DFT results

Formula, Space group, System, Method, V/N [Å^3/atom], measured
Gd2Mo3O12, C2/c, -, r2SCAN, 13.8, "volume = 13.74 Å³/atom (300 K, diffraction)"
AuBO3, No. 14, -, r2SCAN+rVV10, 11.6, -
h-BN, P63/mmc, -, r2SCAN+rVV10, 8.8, volume = 9.04 Å³/atom (diffraction)
YMo6Te8, No. 148, -, r2SCAN+rVV10, 24.4, -
In2NpBr4F2, No. 12, -, r2SCAN+rVV10, 28.2, -
RhSeBr, No. 12, -, r2SCAN+rVV10, 22.5, -
C16H12N2O8, No. 2, -, r2SCAN+rVV10, 9.4, -
NbxW1−xB (x = 0.233), No. 63, random mixed crystal, r2SCAN, 10.6, -
ZnxMg1−xAl2O4 (x = 0.125), No. 227, random mixed crystal, r2SCAN, 9.4, -
TmCuAs2, No. 129, -, r2SCAN, 18.1, "volume = 18.15 Å³/atom (295 K, diffraction)"
PdTe0.75Bi0.25, P63/mmc, random alloy, r2SCAN, 22.0, -
PaO2Br, Cmcm, -, r2SCAN+rVV10, 21.3, -